Calculated properties

tetragonal Na4AsBr in I4/mmm, #139 by SCAN -> lowest zone-centre optic mode frequency (negative when imaginary) 28.28 cm⁻¹
LiNbO3-type ZnSnO$_3$, under uniaxial strain of +2% in the [11$\bar{2}$0] direction, other dimensions fixed by PBE0@PBE -> calculated smallest direct gap 3.615 eV [lab value: unstrained ZnSnO3 (R3c): band gap 3.4 eV]
MgZn$_2$O$_3$ in P3m1 by DFT-PBE -> unit-cell parameter a 3.295 Å, unit-cell edge length c 15.73 Å, density ρ 4.560 g cm⁻³, average nearest-neighbour interatomic distance 1.997 Å, shortest Mg–neighbor distance in the first coordination shell 1.985 Å, distance from Mg to its farthest first-shell neighbor 2.001 Å
RbScHf2O6 in Amm2, on the lattice of KScHf2O6 by LAK -> calculated smallest direct gap 4.272 eV
KTiS$_2$ in R$\bar{3}$m, (11$\bar{2}$0) plane strained biaxially by -1.5% by MACE-MPA-0 (machine-learned potential) -> volume 20.6 Å³ per atom
CuTi in Cmcm, in the unit cell of CuZr by AM05 (remark: doubtful) -> average Fermi velocity 1.655 10⁵ m/s
NbWSi$_4$ in Amm2, (010) plane strained biaxially by +1.2% by DFT-PBEsol -> calculated band-gap energy 0.00 eV
SnSeS, two-dimensional (2D) nanosheet by HSE06@PBE (remark: doubtful) -> E$_{vac}$ − E$_{CBM}$ 5.13 eV
RbH$_8$InN$_4$ in P4/n, (001) plane strained biaxially by +1.5% by PBE0@PBE -> calculated smallest direct gap 4.763 eV
Al3AsSb2 in Imm2 by PET-MAD-S 1.6+D3(BJ) (machine-learned potential) -> formation energy per atom -0.33 eV per atom
Ba$_2$Zr$_2$Hf$_3$O$_{12}$ in R$\bar{3}$ by PET-OMat-S (machine-learned potential) -> K$_0$ 122 GPa
Fe$_2$CuNi$_5$ in Pmmm, (001) plane strained biaxially by -0.5% by DFT-PBE -> distance from Cu to its farthest first-shell neighbor 2.563 Å, out-of-plane strain normal to (001) 0.592 %
YAl2InN4 in P2/m by PET-MAD-S 1.6 (machine-learned potential) -> isotropic shear modulus μ (Hill approximation) 128.4 GPa, E$_{VRH}$ 319.1 GPa, ν$_H$ 0.243, isotropic aggregate V$_P$ 7.931 km/s, shear sound speed (polycrystalline) 4.622 km/s, elastic-constant Debye temperature T$_D$ 689.8 K
cubic BaZrO3 in Pm-3m by DFT-PBE (remark: without LO-TO splitting) -> highest-frequency Γ mode without LO–TO splitting 469 cm⁻¹ [lab value: highest zone-centre phonon 516 cm⁻¹ (cubic perovskite, single crystal, infrared reflectivity with Kramers-Kronig analysis)]
rock-salt SrO by TPSS -> calculated smallest direct gap 3.465 eV [lab value: smallest direct gap 5.79 eV (at X, at an unstated temperature, by optical measurements, on a single crystal)]
tetragonal BaHf2O6Sr in P4/mmm, tetragonal, -2% biaxial strain in the (001) plane by HSE06@PBE -> calculated smallest direct gap 5.630 eV
epsilon-Ag$_2$V$_4$O$_{11}$ in C2/m by DFT-PBE (remark: doubtful) -> m$_e$* 1.41 mₑ
MoNbWC$_3$ in P3m1 by SCAN -> density of states N(E) averaged over approximately E$_F$ ± 0.2 eV 0.406 states/eV per atom
Ag$_2$Cu$_3$NiSn$_2$ in Pm, under uniaxial strain of +3% in the [001] direction, other dimensions fixed by DFT-PBEsol -> average nearest-neighbour interatomic distance 2.653 Å, shortest Ag–neighbor distance in the first coordination shell 2.659 Å, distance from Ag to its farthest first-shell neighbor 3.183 Å
hcp Re in P6$_3$/mmc by optB88-vdW -> volume 15.0 Å³ per atom [lab value: volume 14.71 Å³/atom (diffraction)]
TaVSe$_5$ in Pm, (001) plane strained biaxially by +1% by PBE+D3(BJ) -> unit-cell parameter a 6.461 Å, cell length b 3.802 Å, unit-cell edge length c 8.497 Å, density ρ 5.314 g cm⁻³, average nearest-neighbour interatomic distance 2.315 Å, shortest V–neighbor distance in the first coordination shell 2.205 Å
GaS, sheet by DFT (LDA) -> valence band maximum below the vacuum level 6.31 eV
Li2BiAsF12 in P-1, +1.6% biaxial strain in the (001) plane, other dimensions held by DFT-PBE -> m$_e$* 2.00 mₑ
CuInI$_4$ in R$\bar{3}$m by vdW-DF-C09 -> density of states N(E) averaged over approximately E$_F$ ± 0.4 eV 0.762 states/eV per atom